Formula  Symmetry  Case  Method  Computed Eg [eV]  observed
orthorhombic ordered CdSe0.8S0.2  F222, #22  -  HSE06@PBE  1.33  -
rhombohedral Ba1 O6 Pb1 Ti2  R3m, #160  -  HSE06  3.52  -
La4ScIn3O12  P-1  -  PBE  3.56  -
orthorhombic S1 Se1 Sn1(110) surface  Imma, #74  film thickness 5.3 Å  r²SCAN  1.27  S1 Se1 Sn1 (alloy, P-3m1): band gap = 1.59 eV (nanostructure, diffuse reflectance)
orthorhombic ordered Ge0.5Si0.5O2(010) surface  Cmmm, #65  film thickness 9.2 Å  PBEsol  2.03  -
monoclinic As1 Cl2 P1 Ti2  Pm, #6  free-standing 2D crystal, 1-layer-thick film  LDA  0.65  -
orthorhombic Ge2 Pd1 Pt1(010) surface  Pmn2_1, #31  film thickness 5.7 Å  PBEsol  0.00  -
rhombohedral ordered Hg0.8Zn0.2Te(11-20) surface  R3m, #160  film thickness 9.1 Å  HSE06  1.45  -
monoclinic ordered Sn0.5Ge0.25Si0.25(110) surface  C2/m, #12  H-capped slab of thickness 6.1 Å  revPBE  1.69  -
low cristobalite (SiO2)  -  -  HSE06  7.31  SiO2 (quartz, P3121): band gap = 9.0 eV (approximate)
rhombohedral Al1 N4 Sc1 Y2(11-20) surface  R3m, #160  film thickness 8.1 Å  PBEsol  0.52  -
B20 CoSi  P2_13, #198  -  vdW-DF-cx  0.00  -